DFT results

Formula & Symmetry & System & Functional & Remark & Result & observed \\
\hline
Nb1 O5 W1 & P4/n & - & r2SCAN+U & - & shear modulus 37 GPa; Young's modulus 83 GPa & - \\
orthorhombic PtSi & Pnma & - & r2SCAN, from the Fermi surface & - & mean plasma frequency 4.85 eV & PtSi (Pnma): plasma energy = 3.69 eV (film, IR ellipsometry) \\
Al1 Cd2 Li1 Te4 & Pmn2$_{1}$ & - & r2SCAN+rVV10 & - & static permittivity 9 & - \\
Cu1 Si1 Te1 Th1 & P4/nmm & - & r2SCAN & - & net moment 0.0 μB per atom & - \\
Be2 Mg1 Pt1 & Cmcm & (041)-oriented surface & PBEsol & perhaps lowered by a distortion & surface energy 1.1 J/m² & - \\
As1 Na4 Sc1 & P4/nmm & spin-orbit: if heavy & r2SCAN & - & resistivity at 300 K of a square wire 8 nm wide in r2SCAN, with any correction for spin-orbit coupling 24.7 μΩ cm & - \\
V6W3Zn & P4/mmm & - & r2SCAN & - & density 10.83 g/cm³; energy above competing phases 33 meV/atom; cohesive energy 5.38 eV/atom; states at Fermi level 0.82 per eV per atom & - \\
Ag3 Ba6 Te14 Tl1 & P6$_{3}$/mcm & (11$\bar{2}$2)-oriented surface & r2SCAN+rVV10 & - & surface energy 0.5 J/m² & - \\